According to HSE06, SnAu3 in Pmmn has a volume of 19.1 Å³/atom.
According to r2SCAN+rVV10, Mo3Se2S2Te2 in Cm (under 1.5 GPa pressure) has a volume of 20.6 Å³/atom.
According to r2SCAN, Ga2RhO6 in Pnnm has a volume of 10.6 Å³/atom.
According to EAM (force field), NiCo6Ti5 in Immm (remark: doubtful: it relaxed to a cell whose proportions differ from the given one's by over 8%) has a volume of 13.7 Å³/atom.
According to PBEsol, U2KTe6 in Immm (uniaxially strained by +0.75% along [001]) has a volume of 32.5 Å³/atom.
According to r2SCAN, Cu4W3NbTi4 in P-1 has a volume of 14.8 Å³/atom.
In experiments on IrSr2O4 (I41/acd), the volume is 13.89 Å³/atom (diffraction). At the r2SCAN level, IrSr2O4 in P4/mmm shows a volume of 16.5 Å³/atom.
At the r2SCAN level, AgCuC4N6 in Amm2 (ε_biax = +1% in the (001) plane) shows a volume of 14.0 Å³/atom.
At the LDA level, W2Fe3As in P63/mmc (spins parallel) (remark: doubtful) shows a volume of 12.1 Å³/atom.
According to PET-OMat-S (machine-learned potential), RuFe2Cr in P4mm (remark: not the ground state) has a volume of 12.2 Å³/atom.
At the HSE06 level, CuGa4AlTe8 in P-42m (-1.5% uniaxial strain along [001]) shows a volume of 30.2 Å³/atom.
According to PBEsol, NaSbV4O12 in P-1 (ε_biax = +1% in the (001) plane) has a volume of 14.4 Å³/atom.
At the rMS-RPBEl level, Ti3Co4Rh in R-3m shows a volume of 12.6 Å³/atom.
At the HSE06 level, D019 InNi3 (under 12 GPa pressure) (remark: doubtful) shows a volume of 12.2 Å³/atom.
At the MACE-MPA-0 (machine-learned potential) level, Sn4CuAu4 in I-42m shows a volume of 22.8 Å³/atom.
At the PET-OMat-S (machine-learned potential) level, Al2B3As3Sb2 in Imm2 (uniaxially strained by +3% along [010]) shows a volume of 19.8 Å³/atom.